Calculated properties

Within r²SCAN with HSE06 band edges, aluminum at the zinc position in LiNbO3-type ZnGeO₃ (R3c) (growth conditions most conducive to defect formation) (remark: further charges may be stable) is found to have a formation energy with the Fermi level at midgap of -0.87 eV.
Within r²SCAN, Li₂IrO₃ (C2/c) is found to have an occupation n_5d per Ir atom of 6.8, an iridium 5d band centre (filled states only, valence band top at zero) of -3.82 eV, an occupation n_2p per O atom of 5.0 and an oxygen 2p band centre (filled states only, valence band top at zero) of -4.36 eV.
Within r²SCAN+rVV10 with HSE06 band edges, P4/nmm PbBrF (001) with a Fm-3m CaO (100) overlayer (remark: this method missed its lab check) is found to have a CBM of the film relative to the substrate of 4.54 eV.
MnIn₂F₆ (P-1) was studied in r²SCAN+SOC, where its MAE density equals 0.016 MJ/m³ and its MCA energy equals 0.012 meV per magnetic atom.
Mg₈Ir₂Cu (C2/m) was studied in r²SCAN, where its V_zz(Ir) equals -9.43 ×10²¹ V/m², its (V_xx − V_yy)/V_zz at the Ir site equals 0.47, its unsigned quadrupole coupling constant (QCC) of Ir equals 186 MHz and its max. NQR freq. (Ir) equals 96.4 MHz.
Within r²SCAN, AuIrF6 (P-1) is found to have an absolute local spin moment on Ir including SOC of 0.37 μ_B and a total spin magnetic moment with spin-orbit coupling of 1.47 μB per formula unit.
Cr3Sn2Se8 (C2/m) was studied in r²SCAN, where its root mean square displacement (RMSD) of Cr along the crystallographic a axis at 298 K equals 0.085 Å, its square root of the b-axis mean-square displacement of Cr at 298 K equals 0.085 Å, its root-mean-square displacement of chromium along the c axis at 298 K equals 0.095 Å, its root mean square displacement (RMSD) of Sn along the crystallographic a axis at 298 K equals 0.092 Å, its square root of the b-axis mean-square displacement of Sn at 298 K equals 0.096 Å and its root-mean-square displacement of tin along the c axis at 298 K equals 0.115 Å.
A praseodymium antisite on the lithium site in LiPrO₂ (P2₁/c) was studied in HSE06 (remark: 4f levels left out), where its (−/2−) level's depth below the conduction band minimum equals 0.13 eV.
P-62m Pd₂Si (10-10) deposited on F-43m AlAs (110) was studied in r²SCAN+rVV10, where its shortest nearest-neighbour distance across the interface equals 2.41 Å and its dipole potential step across the interface equals 0.05 eV.
Within DD-RSH-CAM, cobalt at the copper position in chalcopyrite CuBSe₂ is found to have a (+/0) level relative to the valence band maximum of 1.64 eV and a (+/0) level's depth below the conduction band minimum of 1.01 eV.
Within r²SCAN, CuMnIrS4 (Imma) is found to have a (V_xx − V_yy)/V_zz at the Cu site of 0.26 and a (V_xx − V_yy)/V_zz at the Mn site of 0.14.
Europium at the indium position in In₂AlN₃ (Cmc2₁) (in equilibrium with the host's decomposition products) was studied in r²SCAN with HSE06 band edges (remark: further charges may be stable), where its E_f(q = 0, E_F = E_VBM) equals 1.01 eV.
Within r²SCAN, Ti4Ir2O (Fd-3m) is found to have a V_zz(Ir) of 6.62 ×10²¹ V/m², a (V_xx − V_yy)/V_zz at the Ir site of 0.00, an unsigned quadrupole coupling constant (QCC) of Ir of 131 MHz and a max. NQR freq. (Ir) of 65.3 MHz.
The 193Ir Mössbauer spectrum of K₃SnIrCl₈ (Pmn2₁) was studied in r²SCAN+rVV10, where its quadrupole splitting (QS) at the Ir site equals -0.25 mm/s, its V_zz(Ir) equals -1.51 ×10²¹ V/m² and its (V_xx − V_yy)/V_zz at the Ir site equals 0.67.
Sc₄SiSb (C2/c) was studied in r²SCAN, where its asymptotic Curie temperature equals 313 K.
La2Ir2In (Immm) was studied in r²SCAN, where its V_zz(Ir) equals 26.8 ×10²¹ V/m² and its (V_xx − V_yy)/V_zz at the Ir site equals 0.80.
monoclinic Cu₂GeS₃ (Cc) (single point on the r2SCAN geometry) was studied in G0W0@HSE06, where its calculated energy gap equals 1.42 eV. Experiment gives it a band gap of 1.59 eV (exciton photoluminescence).
Rb₂BiMoO₄(PO₄) (Ibca) (temp. 300 K) was studied in r²SCAN, where its median phonon mean free path for heat conduction equals 2.1 nm and its median lifetime of heat-carrying phonons equals 1.7 ps.
Within r²SCAN, Ba₆PdPtAu (P-31c) is found to have a V_zz(Pt) of -1.26 ×10²¹ V/m², a (V_xx − V_yy)/V_zz at the Pt site of 0.00, a V_zz(Au) of -1.29 ×10²¹ V/m² and a (V_xx − V_yy)/V_zz at the Au site of 0.00.
Immm Sr₂PdO₃ (001) with a P-62m CaAgAs (0001) overlayer was studied in r²SCAN+rVV10 with HSE06 band edges (remark: this method missed its lab check), where its CBM of the film relative to the substrate equals 0.08 eV.
Lanthanum at the barium position in Ba₂Si₃O₈ (P2₁/c) (Wyck. 4e, frac. coords 0.08 0.23 0.11, defect's lowest-energy growth limit) was studied in r²SCAN with HSE06 band edges (remark: further charges may be stable), where its E_f(q = +1, E_F = E_VBM) equals -3.62 eV.
Ac₄RhIr₂ (C2/m) was studied in r²SCAN, where its V_zz(Ir) equals -16.8 ×10²¹ V/m², its (V_xx − V_yy)/V_zz at the Ir site equals 0.07, its unsigned quadrupole coupling constant (QCC) of Ir equals 332 MHz and its max. NQR freq. (Ir) equals 166 MHz.
Chlorine at the oxygen position in ilmenite MgTiO₃ (growth conditions most conducive to defect formation) was studied in r²SCAN with HSE06 band edges (remark: further charges may be stable), where its formation energy with the Fermi level at midgap equals 0.68 eV.
IrBr₃Cl (Cc) was studied in r²SCAN+rVV10, where its absolute local spin moment on Ir including SOC equals 0.20 μ_B.